First-principles data

Q: What does r2SCAN+U give for MnZr(BO3)2 (R-3, no. 148)?
A: The modulus of rigidity is 67 GPa and the E is 174 GPa.

Task: estimate the DFT-r2SCAN result for ScBO3 (scandium orthoborate) (C2/c, no. 15).
Answer: modulus of rigidity 111 GPa and E 280 GPa

Task: estimate the r2SCAN+U result for RhMo7(P2O7)8 (P-1, no. 2).
Answer: modulus of rigidity 48 GPa and E 116 GPa

Task: estimate the DFT-PBEsol result for La3Ni3Zn (Cmcm, no. 63).
Answer: modulus of rigidity 12 GPa and E 34 GPa

Q: What does r2SCAN+U give for PbNi6Mn2Te3O18 (P63/m, no. 176)?
A: The modulus of rigidity is 75 GPa and the E is 195 GPa.

Q: What does DFT-r2SCAN give for Pd5In3 (Pbam)?
A: The modulus of rigidity is 35 GPa and the E is 96 GPa.

Q: What does DFT-r2SCAN give for Sc6GeS4 (Cmcm, no. 63)?
A: The modulus of rigidity is 49 GPa and the E is 125 GPa.

Q: What does DFT-r2SCAN give for ScHf5N5 (C2/m, no. 12)?
A: The modulus of rigidity is 143 GPa and the E is 357 GPa.

Q: What does DFT-r2SCAN give for beta-NaCaAlF6?
A: The modulus of rigidity is 26 GPa and the E is 69 GPa.

Task: estimate the r2SCAN+D4 result for Y2N (R-3m).
Answer: modulus of rigidity 31 GPa and E 83 GPa

Q: What does DFT-r2SCAN give for Mg3Nb4O12F2 (R-3m, no. 166)?
A: The modulus of rigidity is 78 GPa and the E is 196 GPa.

Q: What does r2SCAN+rVV10 give for Mg4Pd5Sb4 (P-43m, no. 215)?
A: The modulus of rigidity is 39 GPa and the E is 102 GPa.

Task: estimate the DFT-r2SCAN result for Ta6NbW3 (P4/mmm).
Answer: modulus of rigidity 63 GPa and E 174 GPa

Q: What does DFT-r2SCAN give for Al5Sb3Te3 (Cm)?
A: The modulus of rigidity is 25 GPa and the E is 62 GPa.

Q: What does DFT-r2SCAN give for CrB2 (R-3m)?
A: The modulus of rigidity is 251 GPa and the E is 580 GPa.
Measurements on CrB2 (P6/mmm) find a shear modulus of 175 GPa (single crystal, 300 K, rectangular parallelepiped resonance) and a Young's modulus of 540 GPa.

Q: What does DFT-r2SCAN give for LiMg24Ni7O32 (P4/mmm)?
A: The modulus of rigidity is 127 GPa and the E is 306 GPa.

Q: What does r2SCAN+rVV10 give for BaAu2GeSe4 (C2221, no. 20)?
A: The modulus of rigidity is 13 GPa and the E is 36 GPa.

Q: What does r2SCAN+rVV10 give for In7TaSe20 (P1)?
A: The modulus of rigidity is 9 GPa and the E is 22 GPa.

Task: estimate the r2SCAN+rVV10 result for NaPd2Te3 (P-3m1, no. 164).
Answer: modulus of rigidity 14 GPa and E 36 GPa

Q: What does r2SCAN+rVV10 give for BaSe2 (barium diselenide) (C2/c, no. 15)?
A: The modulus of rigidity is 13 GPa and the E is 35 GPa.

Q: What does DFT-r2SCAN give for ZrTa2Al4 (I4/mmm, no. 139)?
A: The modulus of rigidity is 101 GPa and the E is 246 GPa.

Q: What does DFT-r2SCAN give for Pd3CuZn4 (P4/mmm, no. 123)?
A: The modulus of rigidity is 44 GPa and the E is 120 GPa.

Q: What does DFT-r2SCAN give for MgPd8Sb2 (P4/mmm, no. 123)?
A: The modulus of rigidity is 42 GPa and the E is 112 GPa.

Task: estimate the DFT-r2SCAN result for InGa7N8 (F-43m).
Answer: modulus of rigidity 100 GPa and E 255 GPa